DFT results

* SnZn2SiN4 (Pmn21): hybrid DFT (HSE06) formation energy per atom -0.41 eV per atom
* Sr2Si3O8 (P21/c): DFT (r2SCAN) magnetic moment 0.00 μB/atom
* ZrSn2 (Fddd), (111) surface: DFT (r2SCAN) work function φ 4.23 eV
* Zr5Y2O13 (P1), O-site vacancy (V(O)): r2SCAN, against HSE06's band edges E_C − E_D of the O vacancy 0.97 eV, distance of the deepest charge transition level from the closer band edge 0.97 eV
* Ga2La (P6/mmm): DFT (r2SCAN) formation energy per atom -0.82 eV per atom [lab value: formation enthalpy = -207.6 kJ/mol (298 K, direct synthesis calorimetry)]
* plumbic oxide (P21/c): DFT (r2SCAN) formation energy per atom -0.96 eV per atom [lab value: PbO2 (P42/mnm): formation enthalpy = -66.3 kcal/mol (298 K)]
* TaLu3O7 (P1), elements: metals: DFT (r2SCAN) minimum site-exchange energy of two unlike atoms 0.31 eV
* NbSc15Bi12Ca16S20 (R3m): r2SCAN+rVV10 formation energy per atom -1.75 eV per atom
* Bi16Se3 (R-3m): r2SCAN+D4 formation energy per atom -0.10 eV per atom
* CuCa3Sr3Li8P3N12 (P21): hybrid DFT (HSE06) atomic volume 12.2 Å³ per atom
* CaTiTeO6 (P21): DFT (r2SCAN) elastic shear modulus 72.6 GPa, tensile modulus 184 GPa
* realgar (As4S4) (P21/c): hybrid DFT (HSE06) calculated smallest direct band-gap energy E_g,dir 2.68 eV
* Tl3InTiGeO10 (Pm): DFT (r2SCAN) (remark: no self-trapped carrier was found) self-trapping energy E_ST for electrons 0.00 eV
* Ni4Pd (Immm): DFT (r2SCAN) density 9.84 g/cm^3, decomposition energy (negative if stable) 42 meV atom⁻¹, energy of cohesion 4.51 eV per atom, DOS at the Fermi level 1.20 per eV per atom
* (130)-oriented GaZnAgS3 surface (C2221): DFT (r2SCAN) surface energy γ 0.46 J/m²
* (0001)-oriented HgAu7 surface (R-3m): DFT (r2SCAN) r²SCAN adsorption energy of H 0.15 eV, r²SCAN adsorption energy of O 2.21 eV, r2SCAN-calculated ΔΔE_ads(H − O) -2.06 eV